Simulation summary

With DFT-r2SCAN, we obtain for As substituting for S in a sheet of MoS2 (1 in 24) (remark: doubtful) a work function φ of 6.13 eV.
With HSE06@PBE, we obtain for a neutral cesium-on-gold antisite (Cs_Au) in AuCsSe (Cmcm, #63) (supercell of 24 atoms) a theoretical widest band gap in the vicinity of the Fermi level of 2.550 eV and a theoretical gap between the highest occupied and lowest unoccupied levels of 2.550 eV.
Calculations on a (110)-oriented chalcopyrite zinc tin antimonide surface (slab thickness = 4.5 Å) with DFT-r2SCAN yield a theoretical bandgap energy of 0.67 eV. Experimentally, bulk ZnSnSb2 (chalcopyrite, I-42d) has a band gap of 0.4 eV (298 K).
With DFT-PBEsol, we obtain for the (110) surface of Co (Fm-3m) (3.7 Å film) a magnetic moment per atom of 1.78 Bohr magnetons per atom.
With revTPSS, we obtain for a (11-20)-oriented Hg2SSe surface (P3m1, #156) (slab thickness = 8.5 Å) a theoretical bandgap energy of 0.98 eV.
With HSE06@PBE, we obtain for Cd3SSeTe (Cm, #8) a theoretical minimum direct band gap of 1.277 eV.
With DFT-PBEsol, we obtain for B2NP (R3m, #160) (remark: without LO-TO splitting) a highest optical phonon frequency at Γ of 988 cm-1.
With optB88-vdW, we obtain for a (110) film of SrF2 (about 8 Å thick, with Ba for the outermost Sr) an IP of 6.10 eV.
With DFT-PBE, we obtain for As2In6PSb3 (P31m, #157) a bulk modulus K of 42 GPa.
Calculations on Ge4HfSi4Ti2Zr (C222, #21) with revTPSS yield a volume of 15.7 Å^3/atom.
Calculations on C2Mo3N2Ti (P-3m1, #164) with DFT-PBEsol yield a ΔEf of -0.55 eV per atom.
With DFT-PBEsol, we obtain for a neutral fluorine interstitial (F_i) in IGZO (InGaZnO4) (R3m, #160) (28-atom host supercell, chemical potentials taken from the elemental phases) an energy of formation of 0.37 eV.
Calculations on CrN5Nb4 (I4/mmm, #139) with DFT-PBEsol (remark: not the ground state; doubtful) yield a magnetic moment per atom of 0.26 Bohr magnetons per atom.
Calculations on Al2As7In6Sb (Amm2, #38) with MACE-MPA-0 (machine-learned potential) yield a polycrystalline P-wave velocity of 4.093 km/s, a polycrystalline shear wave velocity of 2.117 km/s and a Debye temperature from elastic wave velocities of 230.4 K.
Calculations on a neutral zirconium vacancy defect (Vac_Zr) in cubic perovskite BZO (supercell of 40 atoms) with DFT-HSE06 (remark: doubtful) yield a total spin moment per cell of 4 Bohr magnetons.
With DFT-PBE, we obtain for a (010)-oriented Co4Pd surface (Immm, #71) (slab thickness = 5.3 Å) a mean nearest-neighbor separation of 2.433 Å, a slab thickness d between the centres of the outermost atoms of 3.593 Å and a min. internuclear distance of 2.372 Å.
With DFT-PBEsol, we obtain for a (110)-oriented tetragonal lanthanum dicarbide surface (slab thickness = 8.3 Å) a DOS within ~0.2 eV of EF of 0.315 states/eV per atom.
With DFT-r2SCAN, we obtain for antimony substituting for silicon (Sb_Si) in C2SiTi (R3m, #160) (sublattice concentration 1/7) (remark: doubtful: the moment doesn't fit the electron count, so bands are partly filled on this k-mesh) a total spin moment per cell of 0.558 Bohr magnetons and a largest on-site spin moment of 0.044 Bohr magnetons.
Calculations on a neutral Si vacancy in GeSiO4 (P-421m) (24-atom cell, from the pure elements) with PBEsol+D3(BJ) (remark: doubtful: it includes the strain energy of another functional's geometry) yield an energy of formation of 14.76 eV.
With PBE+D3(BJ), we obtain for tetragonal bismuth oxide iodide a ΔEf of -1.18 eV per atom.
Calculations on a neutral oxygen interstitial (O_i) in B2FeNi (I-4m2, #119) (32-atom host supercell, chemical potentials taken from the elemental phases) with DFT-PBEsol yield an energy of formation of 2.21 eV.
With DFT-PBEsol, we obtain for a (10-10)-oriented α-beryllia surface (slab thickness = 4.7 Å) an IP of 6.95 eV.
Calculations on a sheet of HfSSe (Cm, #8) (1L nanosheet) with HSE06@PBE yield a theoretical bandgap energy of 1.81 eV.
Calculations on LiNaNbO6Ta (R3, #146) with GW (G0W0@PBE) yield a theoretical bandgap energy of 4.70 eV.
Calculations on a neutral vanadium vacancy defect (Va_V) in CV2 (P-3m1, #164) (in-plane strain: +2.25% biaxial, plane: (0001), cell size: 27 atoms, μ_C at the C-rich limit) with PET-MAD-S 1.6 (machine-learned potential) yield an energy of formation of 3.69 eV.
With DFT-PBEsol, we obtain for CuAl2O4 (Fd-3m) a ΔEf of -2.32 eV per atom. Measurements on it find a formation enthalpy of -2.701 eV/atom (powder, DSC of the reaction with CO).
Calculations on Ge3HfO16Si2Sn2 (Pmm2, #25) with MACE-MPA-0 (machine-learned potential) yield a bulk modulus K of 210 GPa.
With DFT-PBE, we obtain for Cd4STe3 (Pm-3m, #221) (remark: doubtful) a DOS within ~0.4 eV of EF of 0.303 states/eV per atom.
Calculations on RuSi3W2Zr3 (Amm2, #38) with PET-OMat-S (machine-learned potential) yield a volume of 16.6 Å^3/atom.
With DFT-PBEsol, we obtain for Nb substituting for Zr in ZrO2 (Pca21) (1 in 8) (remark: doubtful) a largest on-site spin moment of 0.615 Bohr magnetons.
With SCAN, we obtain for a (110)-oriented rock-salt yttrium mononitride surface (Fm-3m, #225) (slab thickness = 3.5 Å) an electron affinity of 1.75 eV.
Calculations on AlAsGaP (I212121, #24) with DFT-PBE yield a ΔEf of -0.46 eV per atom.